At the r²SCAN level, the (0001) face of rhombohedral WY6O12 (space group R-3) shows an ionisation energy of 6.2 eV.
According to r²SCAN, the (0001) face of hexagonal GaCo5Sb2 (space group P63mc) (slab: large) has a DFT-r2SCAN COOH adsorption energy of -0.24 eV, a DFT-r2SCAN HCOO adsorption energy of -0.40 eV and a COOH adsorption energy minus HCOO adsorption energy with the r2SCAN meta-GGA functional of 0.16 eV.
According to r2SCAN+D4, Li3Ag14HBr18 (space group P31m) (no spin) has a ρ of 5.01 g/cm^3.
At the r²SCAN level, the (211) surface of cubic SrVO3 (space group Pm-3m) shows a work function of 3.8 eV.
According to learned potential, on a structure that it relaxed and DFT didn't, the (213) face of tetragonal Pd10Co5B (space group I4) (slab: large) has a H2O adsorption energy E_ads by machine-learned force field (MLFF-optimised geometry, not re-optimised with DFT) of -0.59 eV, a NH3 adsorption energy E_ads by machine-learned force field (MLFF-optimised geometry, not re-optimised with DFT) of -0.91 eV and a ΔΔE_ads(H2O − NH3) (relaxed and evaluated with the same ML potential, not DFT-relaxed) of 0.32 eV.
According to r2SCAN+U, the neutral oxygen vacancy in iron microcline (FeKSi3O8) has a M_tot(with vacancy) − M_tot(pristine) of 0.00 μ_B.
At the r2SCAN+rVV10 level, trigonal Cr3Al8Te16 (space group P-3m1) shows a calculated E_gap of 0.0 eV.
According to r²SCAN, trigonal Al2ReTi3 (space group P-3m1) has a volume per atom of 15 A^3/atom.
At the r²SCAN level, tetragonal NiY3Sb3 (space group P4/nmm) shows a modulus of elasticity in shear of 40 GPa and a modulus of elasticity in tension of 101 GPa.
At the r²SCAN level, rhombohedral SnIn3Ni4O12 (space group R3) shows a largest site-resolved magnetic moment of 1.48 μ_B, a μ_0M of 0.00 T and a ferromagnetic stabilization energy relative to the lowest competing magnetic order of -5 meV per magnetic atom.
At the derived from HSE06, and from the study of doping limits (r2SCAN+rVV10, against HSE06's band edges) level, orthorhombic AlSb2 (space group Cmc21) shows a Fermi energy range ΔE_F between the two doping limits of 1.34 eV.
At the r2SCAN+U level, orthorhombic Ni3La4O9 (space group Cmc21) shows a ρ of 6.72 g/cm^3 and an energy relative to competing phases of 48 meV atom⁻¹.
At the HSE06 level, triclinic In2Ca7O10 (space group P-1) shows a calculated minimum direct energy gap of 4.70 eV.
At the r²SCAN level, Nb2N3 (space group Ia-3) shows a bulk modulus K of 262 GPa. Experimentally, Nb2N3 (Pnma) has a bulk modulus of 300 GPa (compression in a diamond anvil cell).
According to r²SCAN, the (120) face of orthorhombic AlMn2O6 (space group Pbcn) has a surface energy γ of 1.3 J/m2.
According to r²SCAN, rhombohedral Cr5Te6 (space group R-3) has a magnetization M of 1.6 μ_B/atom.